Simulation summary

| Crystal | Space group | System | Method | Remark | Result | experiment |
|---|---|---|---|---|---|---|
| NiCoNbSi2 | I-4m2, #119 | - | WC | - | net spin moment 0.06 Bohr magnetons per atom | - |
| Cd2Mg2Se3Te | Cm, #8 | - | PET-OMAD-S (machine-learned potential) | - | V/N 22.7 Å^3/atom | - |
| Rh2CuGa | Fm-3m | - | TM | - | DOS near EF (about ±0.2 eV) 0.963 states/eV per atom; average electron speed at the Fermi level 3.579 10⁵ m/s | - |
| GaMg2Si | Amm2, #38 | - | DFT-r2SCAN | - | formation energy -0.12 eV per atom | - |
| Pt2HfB2 | I4/mmm, #139 | - | BEEF-vdW | - | formation energy -0.51 eV per atom | - |
| Al3Ga2N4As | R3m | - | DFT-PBEsol | - | V/N 12.8 Å^3/atom | - |
| Ti6O | P-31m, #162 | +2% uniaxial strain along [11-20] | optB86b-vdW | - | DOS near EF (about ±0.2 eV) 0.819 states/eV per atom | - |
| Ga4CdP4Se | R3m, #160 | - | r2SCAN+SOC | - | theoretical Eg (direct) 1.606 eV | - |
| NaCdSb | P4/nmm | - | DFT-PBEsol | - | bulk modulus 31 GPa | - |
| AlZn2Hg3 | Cmmm, #65 | - | DFT-PBEsol | without LO-TO splitting | ω_max(Γ) 175 cm-1 | - |
| Ga2InBP4 | R3m, #160 | +0.5% biaxial strain in the (0001) plane | DFT-r2SCAN | - | unit-cell parameter a 3.800 Å; c lattice constant 37.53 Å; crystallographic density Dx 4.129 g/cm3; avg. NN distance rNN 2.247 Å; shortest bond length from B to its first coordination sphere 1.955 Å; largest B–ligand distance in the first coordination shell 1.955 Å | - |
| Rb4STe | R-3m, #166 | - | DFT-r2SCAN | - | unit-cell parameter a 5.778 Å; c lattice constant 28.30 Å; crystallographic density Dx 3.054 g/cm3; avg. NN distance rNN 3.433 Å | - |
| Cs3SO4F | P-43m | - | DFT-HSE06 | - | lowest optical phonon frequency at Γ (imaginary shown as negative) 12.88 cm-1 | - |
| MgAu2SiSSe3 | Cm | - | DFT-r2SCAN | without LO-TO splitting | ω_max(Γ) 437 cm-1 | - |
| BiSeBr | P63mc | - | HSE06+D3 | - | unit-cell parameter a 4.134 Å; c lattice constant 13.11 Å; crystallographic density Dx 6.296 g/cm3; avg. NN distance rNN 2.905 Å | BiSeBr (Pnma): density 6.94 g/cm³ (298 K, X-ray) |
| Cd2SnSiBi4 | I-4, #82 | - | DFT (LDA) | doubtful: it includes the strain energy of another functional's geometry | formation energy 0.19 eV per atom | - |
| HfNi2Ga | Fm-3m | on the lattice of TiNi2Ga | DFT-PBEsol | - | DOS near EF (about ±0.2 eV) 0.664 states/eV per atom; average electron speed at the Fermi level 3.548 10⁵ m/s; max. atomic spin moment ms 0.000 μ_B; Drude ħω_p (rms average over x, y and z) 4.499 eV; directionally averaged resistivity–mean free path product 9.394 10⁻¹⁶ Ω m² | - |
| cadmium monoxide (CdO) | R3m, #160 | - | DFT-r2SCAN | without LO-TO splitting | ω_max(Γ) 453 cm-1 | CdO (rocksalt, Fm-3m): highest zone-centre phonon 262 cm⁻¹ (infrared measurements) |
| rubidium hexachloroplumbate(IV) (Rb2PbCl6) | Fm-3m, #225 | - | DFT (LDA) | - | V/N 26.8 Å^3/atom | volume 29.63 Å³/atom (diffraction) |
| η-Ti3N2 | R-3m | - | r2SCAN+rVV10 | - | V/N 11.3 Å^3/atom | - |
| Au5SiSb | P4/mmm, #123 | - | DFT (LDA) | - | DOS near EF (about ±0.2 eV) 0.247 states/eV per atom | - |
| CrAu2O2 | P-3m1, #164 | +0.5% biaxial strain in the (0001) plane | DFT-PBEsol | - | V/N 12.9 Å^3/atom | - |
| Co3V2 | I4/mmm, #139 | - | DFT (LDA) | doubtful | net spin moment 0.32 Bohr magnetons per atom | - |
| Ta2TiC2 | Immm, #71 | - | r2SCAN+SOC | - | DOS near EF (about ±0.4 eV) 0.431 states/eV per atom | - |